As measured, Y2C (R-3m) at ambient pressure has a = 3.625, c = 17.964 Å (diffraction).
Task: estimate the PBEsol result for Y2C (R-3m) (at 4.5 GPa).
Answer: lattice parameter a 3.501 Å, lattice constant c 17.73 Å, ρ_calc 5.026 g/cm³, ⟨dNN⟩ 2.422 Å, minimum distance from C to its nearest neighbors 2.422 Å and distance from carbon to the furthest atom in its first coordination sphere 2.422 Å